Simulation summary

At the r2SCAN+rVV10 level, Ba$_{2}$Ni$_{2}$S in No. 166 shows a magnetic moment per atom of 0.00 μB per atom.

Measurements on K2PdCl4 (P4/mmm) find an optical gap of 1.83 eV (single crystal, 8 K, optical absorption) and a density of 2.67 g/cm³ (298 K). According to HSE06, K2PdCl4 in P4/mmm has a calculated direct band gap of 3.24 eV, a mass density of 2.55 g/cm^3 and an energy relative to the most stable decomposition products of -56 meV/atom.

According to r2SCAN+rVV10, Cs2Te5 in Cmcm has a magnetic moment per atom of 0.00 μB per atom.

At the r²SCAN level, NbAlAs in P4/nmm shows a mass density of 6.20 g/cm^3, an energy of cohesion of 4.71 eV per atom and a total density of states (TDOS) at E$_{F}$ of 0.426 per eV per atom.

In the lab, TaS2 (hexagonal) shows a formation enthalpy of -354 kJ/mol (298 K). At the optB86b-vdW level, 3R-TaS2 in R3m shows an enthalpy of formation of -1.13 eV per atom.

At the HSE06 level, NaAgSe in Cmcm shows a calculated direct band gap of 2.80 eV and a mass density of 4.88 g/cm^3.

According to PBE, tantalum diantimonide in No. 12 has a mass density of 10.21 g/cm^3, an energy relative to the most stable decomposition products of -44 meV/atom, an energy of cohesion of 4.65 eV per atom and a total density of states (TDOS) at E$_{F}$ of 0.13 per eV per atom.

According to r²SCAN, Y$_{3}$Ru$_{2}$Ge$_{3}$ in No. 63 has an average volume per atom of 20.1 Å^3/atom.